Simulation summary

PBEsol gives SnAuLi₂ (F4̄3m) (at 4 GPa) a N(E) within ~0.2 eV of EF of 0.237 states/eV per atom, a Fermi-surface average of vF of 10.95 10⁵ m/s, a G_Hill of 31.38 GPa, a Young's modulus (Voigt–Reuss–Hill average) of 83.87 GPa, an elastic modulus C11 of 101.0 GPa and an elastic modulus C12 of 77.74 GPa.
PBE predicts that CdCa (Pm3̄m) (cell parameters taken from SrCd) has a N(E) within ~0.2 eV of EF of 0.803 states/eV per atom, a Fermi-surface average of vF of 6.245 10⁵ m/s, a G_Hill of 12.49 GPa, a Young's modulus (Voigt–Reuss–Hill average) of 28.83 GPa, an elastic modulus C11 of 25.93 GPa and an elastic modulus C12 of 7.86 GPa.
LDA (VWN) gives Ru₂TaTi (P4/mmm) a N(E) within ~0.2 eV of EF of 0.832 states/eV per atom and a Fermi-surface average of vF of 2.931 10⁵ m/s.
LDA gives face-centered cubic gold a N(E) within ~0.2 eV of EF of 0.281 states/eV per atom and a Fermi-surface average of vF of 13.42 10⁵ m/s.
LDA (VWN) gives scandium monoselenide (Fm3̄m) (cell parameters taken from YSe) a N(E) within ~0.2 eV of EF of 0.772 states/eV per atom and a Fermi-surface average of vF of 5.451 10⁵ m/s.
LDA gives LaB₂C₂ (P4/mbm) a N(E) within ~0.2 eV of EF of 0.194 states/eV per atom.
optB86b-vdW predicts that Ag (Fm-3m) has a N(E) within ~0.2 eV of EF of 0.266 states/eV per atom, a Fermi-surface average of vF of 14.14 10⁵ m/s, a ħω_p (directional average) of 9.165 eV and an orientationally averaged ρλ figure of merit of 8.440 10⁻¹⁶ Ω m². Experimentally, it has a plasma energy of 9.01 eV (Drude fit by eye to infrared optical constants).
r2SCAN gives hcp titanium (biaxially strained by -3.6% in the (0001) plane, cell otherwise fixed) a N(E) within ~0.2 eV of EF of 0.856 states/eV per atom, a ħω_p (directional average) of 3.981 eV, a basal-plane Drude plasma energy ħω_p of 3.834 eV, a bare c-axis plasma frequency ωp,c of 4.260 eV, an orientationally averaged ρλ figure of merit of 11.99 10⁻¹⁶ Ω m² and a ρλ perpendicular to the c-axis of 13.53 10⁻¹⁶ Ω m². When unstrained Ti (P63/mmc) is measured, the plasma energy is 2.52 eV (Drude fit by eye to infrared optical constants).
r2SCAN predicts that sodium zinc antimonide (P4/nmm) (+2% equibiaxial strain in (001)) has a N(E) within ~0.2 eV of EF of 0.086 states/eV per atom, a ħω_p (directional average) of 1.570 eV, a basal-plane Drude plasma energy ħω_p of 1.876 eV, a bare c-axis plasma frequency ωp,c of 0.595 eV, an orientationally averaged ρλ figure of merit of 100.1 10⁻¹⁶ Ω m² and a ρλ perpendicular to the c-axis of 74.43 10⁻¹⁶ Ω m².
r2SCAN predicts that TaAlC₂ (R3̄m) has a N(E) within ~0.2 eV of EF of 0.135 states/eV per atom, a ħω_p (directional average) of 4.604 eV, a basal-plane Drude plasma energy ħω_p of 4.703 eV, a bare c-axis plasma frequency ωp,c of 4.401 eV, an orientationally averaged ρλ figure of merit of 18.71 10⁻¹⁶ Ω m² and a ρλ perpendicular to the c-axis of 17.93 10⁻¹⁶ Ω m².
TPSS gives Mo₃Ta (Pm3̄m) a N(E) within ~0.2 eV of EF of 1.539 states/eV per atom and a Fermi-surface average of vF of 3.329 10⁵ m/s.
PBE gives CaF2-type Ga₂Pt (+2% equibiaxial strain in (110)) a N(E) within ~0.2 eV of EF of 0.435 states/eV per atom, a Fermi-surface average of vF of 9.286 10⁵ m/s and a mean biaxial stress (tension positive) of 0.880 GPa.
r2SCAN gives Ag₇Li (Fm3̄m) a N(E) within ~0.2 eV of EF of 0.278 states/eV per atom, a G_Hill of 33.36 GPa, a Young's modulus (Voigt–Reuss–Hill average) of 89.15 GPa, an elastic modulus C11 of 114.7 GPa, an elastic modulus C12 of 78.58 GPa and an elastic modulus C44 of 50.31 GPa.
PBEsol gives AlB2-type VB2 (P6/mmm) a N(E) within ~0.2 eV of EF of 0.392 states/eV per atom, a Fermi-surface average of vF of 5.052 10⁵ m/s, a G_Hill of 255.5 GPa, a Young's modulus (Voigt–Reuss–Hill average) of 596.8 GPa, an elastic modulus C11 of 710.8 GPa and an elastic modulus C12 of 126.0 GPa. As measured, it has a Young's modulus of 510 GPa.
PBEsol predicts that TiCuS₂ (P3̄m1) has a N(E) within ~0.2 eV of EF of 0.605 states/eV per atom, a Fermi-surface average of vF of 3.503 10⁵ m/s, a ħω_p (directional average) of 4.051 eV, a basal-plane Drude plasma energy ħω_p of 4.670 eV, a bare c-axis plasma frequency ωp,c of 2.367 eV and an orientationally averaged ρλ figure of merit of 11.99 10⁻¹⁶ Ω m².
PBE+SOC predicts that B2 RuZr has a N(E) within ~0.2 eV of EF of 0.306 states/eV per atom.
LDA predicts that Ru₂LaSi₂ (I4/mmm) has a N(E) within ~0.2 eV of EF of 0.426 states/eV per atom.
optB88-vdW predicts that rhombohedral antimony (-1% equibiaxial strain in (0001)) (remark: doubtful) has a N(E) within ~0.2 eV of EF of 0.079 states/eV per atom.
WC gives Cu₂CoMo (P4mm) a N(E) within ~0.2 eV of EF of 0.722 states/eV per atom and a Fermi-surface average of vF of 3.209 10⁵ m/s.
PBE gives InTi₂C MAX phase (+1% equibiaxial strain in (0001)) a N(E) within ~0.2 eV of EF of 0.307 states/eV per atom.
TPSS predicts that L12 AgPt3 (Pm-3m) has a N(E) within ~0.2 eV of EF of 0.896 states/eV per atom and a Fermi-surface average of vF of 3.968 10⁵ m/s.
PBE predicts that titanium diselenide (I4₁/amd) (remark: doubtful) has a N(E) within ~0.2 eV of EF of 0.342 states/eV per atom.
PBE predicts that rock-salt TiN (Fm-3m) (+1% biaxial strain in the (110) plane) has a N(E) within ~0.2 eV of EF of 0.440 states/eV per atom, a Fermi-surface average of vF of 6.765 10⁵ m/s, a ħω_p (directional average) of 7.512 eV, an orientationally averaged ρλ figure of merit of 6.160 10⁻¹⁶ Ω m², an E_strain of 3.117 meV/atom and a mean biaxial stress (tension positive) of 5.574 GPa. In the lab, unstrained TiN (Fm-3m) shows a plasma energy of 7 eV.
PW91 gives MoWSi (F4̄3m) (cell parameters taken from WRuSi) a N(E) within ~0.2 eV of EF of 0.696 states/eV per atom and a Fermi-surface average of vF of 5.301 10⁵ m/s.
PBE predicts that B2 rhodium aluminide (Pm3̄m) (remark: doubtful) has a N(E) within ~0.2 eV of EF of 0.291 states/eV per atom and a Fermi-surface average of vF of 5.463 10⁵ m/s.
WC+SOC gives CsCl-type ZnAu a N(E) within ~0.2 eV of EF of 0.240 states/eV per atom and a Fermi-surface average of vF of 14.30 10⁵ m/s.
SCAN predicts that AlCuAg (F4̄3m) (cell parameters taken from RuCuAl) has a N(E) within ~0.2 eV of EF of 0.338 states/eV per atom and a Fermi-surface average of vF of 12.63 10⁵ m/s.
PBEsol predicts that MoWGe (R3m) has a N(E) within ~0.2 eV of EF of 0.577 states/eV per atom, a Fermi-surface average of vF of 3.414 10⁵ m/s, a G_Hill of 47.70 GPa, a Young's modulus (Voigt–Reuss–Hill average) of 132.8 GPa, an elastic modulus C11 of 276.9 GPa and an elastic modulus C12 of 139.7 GPa.
PBEsol predicts that TiHfC (R3m) has a N(E) within ~0.2 eV of EF of 0.573 states/eV per atom, a Fermi-surface average of vF of 3.261 10⁵ m/s, a G_Hill of 82.01 GPa, a Young's modulus (Voigt–Reuss–Hill average) of 206.5 GPa, an elastic modulus C11 of 312.8 GPa and an elastic modulus C12 of 74.78 GPa.
LDA gives V₂Ta Laves phase (Fd3̄m) (+2% equibiaxial strain in (001)) a N(E) within ~0.2 eV of EF of 1.194 states/eV per atom, an E_strain of 7.164 meV/atom and a mean biaxial stress (tension positive) of 4.415 GPa.
LDA predicts that HfSnTiN3 (I4mm) has a N(E) within ~0.2 eV of EF of 0.359 states/eV per atom.
WC gives silver bismuth telluride (R3̄m) a N(E) within ~0.2 eV of EF of 0.201 states/eV per atom and a Fermi-surface average of vF of 5.482 10⁵ m/s.